Computed values

Formula	Symmetry	System	Functional	Remark	Volume per atom [Å³/atom]	experiment
KAlO2	Fd-3m	-	PET-MAD-S 1.6 (machine-learned potential)	-	15.9	KAlO2 (Pbca): volume 14.35 Å³/atom (300 K, diffraction)
monoclinic NaOH	-	+2% equibiaxial strain in (001)	PET-MAD-S 1.6 (machine-learned potential)	doubtful: it relaxed to a cell whose proportions differ from the given one's by over 8%	10.1	unstrained NaOH (P21/m): volume 10.98 Å³/atom (diffraction)
Ti8C5	R-3m, #166	-	PET-MAD-S 1.6 (machine-learned potential)	-	12.4	-
Sb2Se2Te	R3m, #160	-	PBE+D3(BJ)	-	27.8	volume 28.79 Å³/atom (diffraction)
CoNi3Si4	Pm, #6	-	PET-OMAD-S (machine-learned potential)	-	11.7	-
Cd2ZnS2Se	P3m1	-	Stillinger-Weber (force field)	-	24.0	-
VZrC2	P4/mmm, #123	-	DFT (LDA)	-	10.7	-
MnSnTa2O8	C2/m, #12	↑↓↑↓ spin stacking of (010) planes	DFT (PBEsol)	-	14.4	-
Sn3C2Ge	P6_3mc, #186	-1.5% equibiaxial strain in (0001)	DFT (PBEsol)	-	19.1	-
zinc-blende CdS	-	-	DFT (r2SCAN)	-	25.5	volume 24.81 Å³/atom (diffraction)
AlGaO3	Cm	-	DFT (PBE)	-	10.3	-
TiSiO4	P-3m1, #164	-	SevenNet-l3i5 (machine-learned potential)	-	20.6	-
Na2PdC2	P-3m1, #164	+2.4% equibiaxial strain in (0001)	PET-OMat-S (machine-learned potential)	-	19.4	-
Ni3Cu3Sn2	Pm, #6	P = 3 GPa	DFT (PBE)	-	13.4	-
RuAsSb	Pmn21	-	PET-OMat-S (machine-learned potential)	-	19.4	-
zinc-blende GaAs	F-43m, #216	-1% equibiaxial strain in (110)	MACE-MPA-0 (machine-learned potential)	-	23.3	unstrained GaAs (F-43m): volume 22.59 Å³/atom (diffraction)
AgCdInSb2	Cmc2_1, #36	-	PET-MAD-S 1.6 (machine-learned potential)	doubtful: it relaxed to a cell whose proportions differ from the given one's by over 8%	26.9	-
ZrTe5	Cmcm, #63	-	PBE+D3(BJ)	-	32.1	-
TiSe	P6_3/mmc, #194	-	vdW-DF-C09	-	17.1	volume 17.06 Å³/atom (diffraction)
cubic LaAlO3	-	-	RPBE	-	11.3	volume 11.08 Å³/atom (diffraction)
Cs3Bi	Fm-3m, #225	-	DFT (r2SCAN)	-	51.5	-
HfSiC2	P3m1, #156	-	PET-OMat-S (machine-learned potential)	-	13.3	-
HfTi3N4	R-3m	+1% uniaxial strain along [0001]	DFT (PBEsol)	-	9.9	-
Mg10TlAs	Amm2, #38	-	SevenNet-l3i5 (machine-learned potential)	doubtful: it relaxed to a cell whose proportions differ from the given one's by over 8%	22.6	-